GGA-PBE gives a Sb_Ge center (5-fold site) in LaIrGe3 in I4mm (1/15 substitution) a DOS near EF (about ±0.4 eV) of 0.340 states/eV per atom.
PET-OMat-S+D3(BJ) (machine-learned potential) predicts that a neutral V_Si center (site 1 of 2) in LaSi2NbO8 in I-4m2 (36 atoms per supercell, pure elements as reference) has a formation energy of 11.55 eV.
LDA predicts that KLi4NbO5 in P-1 has a unit cell dimension a of 5.683 Å, a lattice parameter b of 5.784 Å, a unit-cell parameter c of 8.019 Å, a ρ of 3.531 g cm⁻³, a mean nearest-neighbour distance of 1.949 Å and a mean bond length at the Nb site for 5-fold coordination of 1.949 Å. Measurements on KLi4NbO5 (P-1) find a = 8.169, b = 5.922, c = 5.897 Å (single crystal, X-ray diffraction, on the paper's own axes).
PBE0@PBE gives a sheet of β-GaSe in P63/mmc (4 layers) a calculated lowest direct bandgap of 2.539 eV. As measured, bulk GaSe (P63/mmc) has a smallest direct gap of 1.97 eV (powder, diffuse reflectance).
SCAN predicts that a B_C center in Y2CH2 in P-3m1 (1/6 substitution) has a DOS near EF (about ±0.4 eV) of 0.272 states/eV per atom.
PET-MAD-S 1.6 (machine-learned potential) gives a (11-20)-oriented surface of Cd2PI in P3m1 (thickness t = 4.3 Å) a surface energy σ of 0.23 J m-2.
PBE+D4 predicts that a neutral Al_Cd center in Al2Cd in I4/mmm (cadmium-rich, 27 atoms/cell) (remark: doubtful: it includes the strain energy of another functional's geometry) has a formation energy of -0.23 eV.
LDA gives Si3C5 in Cm a volume per atom of 11.1 Å³/atom.
PET-MAD-S 1.6 (machine-learned potential) gives TiPtSi2 in Pmn21 a minimum optical phonon frequency ω_min at the Γ point (imaginary modes negative) of 85.34 cm-1.
r²SCAN gives NaHFCl in R3m a volume per atom of 17.8 Å³/atom.
PBE+D3 predicts that Ge2CO2 in I-4m2 has a bulk modulus K of 60 GPa.
GGA-PBE gives a (11-20) film of TlBiTe2 (thallium bismuth telluride) (thickness ≈ 11 Å) (remark: doubtful) an E_vac − EF of 4.14 eV.